Simulation summary

Crystal & Symmetry & Theory & Remark & Result & measured \\
\hline
cubic trihafnium tetranitride & Fd-3m, cubic & HSE06 & - & theoretical minimum direct energy gap 2.09 eV; theoretical fundamental gap including spin–orbit effects 1.94 eV; theoretical smallest same-k valence-to-conduction gap with SOC 2.07 eV & Hf3N4 (I-43d): band gap = 1.8 eV (at an unstated temperature, by x-ray absorption and emission), band gap = 2.05 eV (soft X-ray absorption and emission spectroscopy) \\
BaBi2Nb2O9 & Cmc21 & HSE06 & - & theoretical minimum direct energy gap 3.67 eV; theoretical fundamental gap including spin–orbit effects 3.63 eV; theoretical smallest same-k valence-to-conduction gap with SOC 3.66 eV & BaBi2Nb2O9 (I4/mmm): band gap = 3.2 eV (powder, UV-visible absorption) \\
triclinic C32H36N2O4S2 & P-1, triclinic & HSE06 & - & theoretical minimum direct energy gap 2.87 eV; theoretical fundamental gap including spin–orbit effects 2.74 eV & - \\
cubic Na6MnBr6Cl2 & Fm-3m, cubic & HSE06 & - & theoretical minimum direct energy gap 4.91 eV & - \\
Ba3Lu2O5Se & P4/mmm & r2SCAN & - & theoretical minimum direct energy gap 3.08 eV & - \\
trigonal Ta3SBr6Cl & P3m1, trigonal & r²SCAN+rVV10 & - & theoretical minimum direct energy gap 1.01 eV; theoretical fundamental gap including spin–orbit effects 1.02 eV & - \\
monoclinic NaOsOCl4 & C2/m, monoclinic & HSE06 & - & theoretical minimum direct energy gap 1.52 eV & - \\
tetragonal ZnV2O4 & I4_1/a, tetragonal & GW (G0W0@r²SCAN) & - & theoretical minimum direct energy gap 1.30 eV; theoretical fundamental gap including spin–orbit effects 1.25 eV; Z_VBM 0.62; Z factor at the conduction band edge 0.62 & - \\
orthorhombic CsHgAuS2 & Cmme, orthorhombic & HSE06 & - & theoretical minimum direct energy gap 2.58 eV; theoretical fundamental gap including spin–orbit effects 2.42 eV; theoretical smallest same-k valence-to-conduction gap with SOC 2.51 eV & - \\
monoclinic Rb5PaSe5 & C2/m, monoclinic & r²SCAN+rVV10 & - & theoretical minimum direct energy gap 1.74 eV; theoretical fundamental gap including spin–orbit effects 1.50 eV & - \\
monoclinic Tl2LaHoS4 & P2/m, monoclinic & r²SCAN+rVV10 & 4f levels left out & theoretical minimum direct energy gap 2.09 eV; theoretical fundamental gap including spin–orbit effects 1.69 eV; theoretical smallest same-k valence-to-conduction gap with SOC 2.09 eV & - \\
Li4PoO4 & Cmcm & HSE06 & - & theoretical minimum direct energy gap 3.13 eV; theoretical fundamental gap including spin–orbit effects 2.79 eV; theoretical smallest same-k valence-to-conduction gap with SOC 2.84 eV & - \\